Simulation summary

Ga₄NP₂As (space group Amm2), pressurized to 8 GPa; GFN1-xTB (tight binding); volume 19 Å³/atom
PdFe (space group Pm3̄m); GGA-PBEsol (remark: not the ground state); volume 13 Å³/atom
Ge₂SeTe (space group Pmn2₁); r2SCAN+rVV10; volume 26 Å³/atom
TiO₂ (space group P4₂/nmc), pressurized to 7.5 GPa; GFN1-xTB (tight binding); volume 9 Å³/atom [measured: TiO2 (P42/mnm) at ambient pressure: volume = 10.39 Å³/atom (300 K, diffraction)]
La₂ScAlO₆ (space group I4/m), uniaxial strain ε = +1% along [100]; GGA-PBEsol; volume 12 Å³/atom
Hf₄SSe₇ (space group P3m1), biaxial ε∥ = +1%, (0001) plane; DFT-LDA; volume 23 Å³/atom
CuGaSe₂ (space group P3m1); GGA-PBEsol; volume 23 Å³/atom [measured: CuGaSe2 (I-42d): volume = 21.76 Å³/atom (293 K, diffraction)]
MnSnAs (space group Fddd); GGA-PBE; volume 18 Å³/atom
CsCu₂Br₃ (space group Cmcm); GGA-PBEsol; volume 28 Å³/atom [measured: volume = 29.52 Å³/atom (diffraction)]
RuCoIr2Si8 (space group P2/m), at 2.5 GPa; PET-MAD-S 1.6 (machine-learned potential) (remark: doubtful: it relaxed to a cell whose proportions differ from the given one's by over 8%); volume 14 Å³/atom
NbWSSe₃ (space group P3m1), biaxial ε∥ = -2%, (0001) plane; GFN1-xTB (tight binding); volume 17 Å³/atom
Pb₂SnTi₃O₉ (space group P3̄m1); r2SCAN meta-GGA; volume 12 Å³/atom
ThAu₂ (space group P6/mmm), pressurized to 1.5 GPa; GGA-PBEsol; volume 22 Å³/atom [measured: ThAu2 (P6/mmm) at ambient pressure: volume = 22.06 Å³/atom (diffraction)]
CoCuIn (space group P3m1); DFT-LDA; volume 13 Å³/atom
CaFe₄O₇ (space group C2/c); PBE+U; volume 15 Å³/atom
PbSiGe₆ (space group Amm2), uniaxial strain ε = +0.8% along [010]; GGA-PBE; volume 26 Å³/atom
Nb₂O₅ (space group P2₁/m); MACE-MPA-0+D3(BJ) (machine-learned potential); volume 13 Å³/atom [measured: Nb2O5 (C2/c): volume = 11.91 Å³/atom (diffraction)]
Li₃Zn₂Bi₂ (space group C2/m); vdW-DF; volume 22 Å³/atom
cubic PbZrO₃ (space group Pm3̄m); GGA-PBEsol; volume 14 Å³/atom [measured: PbZrO3 (Pbam): volume = 14.27 Å³/atom (100 K, diffraction)]
AuInSn (space group Amm2), uniaxial strain ε = -1% along [001]; GGA-PBEsol; volume 24 Å³/atom
zinc-blende BP; r2SCAN meta-GGA; volume 12 Å³/atom [measured: volume = 11.77 Å³/atom (diffraction)]
BaSrTi2O6 (space group Pmm2), +2.25% uniaxial strain along [100]; vdW-DF-cx; volume 12 Å³/atom
Ga₂Al₂B₃As₇ (space group I4̄m2), pressurized to 2.5 GPa; PET-OMat-S (machine-learned potential); volume 19 Å³/atom
W (space group Im3̄m); GGA-PBE; volume 16 Å³/atom [measured: volume = 15.85 Å³/atom (diffraction)]
NaMgSb (space group P4/nmm); r2SCAN+D4; volume 27 Å³/atom [measured: volume = 27.57 Å³/atom (diffraction)]
HfTa3CN3 (space group Amm2); r2SCAN meta-GGA; volume 11 Å³/atom
CaIn (space group Pm3̄m), uniaxial strain ε = -1% along [111]; PW91; volume 29 Å³/atom
Hg₄CBr₄ (space group I4/mmm); PET-OMat-S (machine-learned potential); volume 23 Å³/atom
Ge₂SbGaTe₅ (space group P3m1), P3m1 atomic arrangement with 40% mixed pairs; rVV10; volume 30 Å³/atom
Si₃N₂P₂ (space group P2₁/m); DFT-LDA; volume 14 Å³/atom
Mg3CdO4 (space group Cm), at 2 GPa; SevenNet-l3i5 (machine-learned potential); volume 12 Å³/atom
β-Mn2V2O7 (space group C2/m); vdW-DF; volume 13 Å³/atom [measured: volume = 12.85 Å³/atom (diffraction)]